Compound  Space group  System  Method  Remark  Result  lab value
RbCsCl2  P4/mmm, no. 123  -  SCAN+rVV10  -  volume 31.8 Å³ per atom  -
Sn2Pb3S4Se  R3m, no. 160  ε_biax = +1.6% in the (0001) plane, all other strains zero  GGA-PBEsol  -  energy relative to the unstrained cell 5.031 meV/atom; mean in-plane stress, positive in tension 1.905 GPa  -
OsRbCsO4  I-4, no. 82  -  MACE-MPA-0 (machine-learned potential)  -  shear modulus (Hill average) 3.15 GPa; Young's modulus (Hill average) 8.94 GPa; elastic constant C11 34.43 GPa; elastic constant C12 14.25 GPa; elastic constant C13 11.36 GPa; elastic constant C33 22.54 GPa  -
Al2GaInN4  P3m1, no. 156  -  PET-MAD-S 1.6 (machine-learned potential)  -  formation energy -0.94 eV per atom  -
SnCaTe2  P4/mmm, no. 123  -3% biaxial strain parallel to (001)  SOGGA11  -  energy relative to the unstrained cell 27.56 meV/atom; mean in-plane stress, positive in tension -4.815 GPa  -
BiMg2Ba4AsSb2  Pm, no. 6  -  HSE06  -  lowest optical phonon at the zone centre (negative if imaginary) 39.92 cm⁻¹  -
Ga2ZnO4  Imma, no. 74  -  HSEsol  -  computed smallest direct gap 3.248 eV  -
TiCdLi2O4  I-4, no. 82  -  r²SCAN  -  volume 12.2 Å³ per atom  -
Pb2ZrSnO7  C2, no. 5  -  GGA-PBEsol  without LO-TO splitting  highest zone-center phonon frequency 657 cm⁻¹  -
Cu3Ti2  C2/m, no. 12  -  SG4  -  volume 13.5 Å³ per atom  Cu3Ti2 (I4/mmm): volume = 13.77 Å³/atom (diffraction)
MgSrAsH  P3m1, no. 156  -  GGA-PBEsol  doubtful: it relaxed to a cell whose proportions differ from the given one's by over 8%  volume 19.0 Å³ per atom  -
CaGa2Si2  P63/mmc  on the lattice of CaAl2Si2  HSE06  -  computed band gap 0.00 eV  -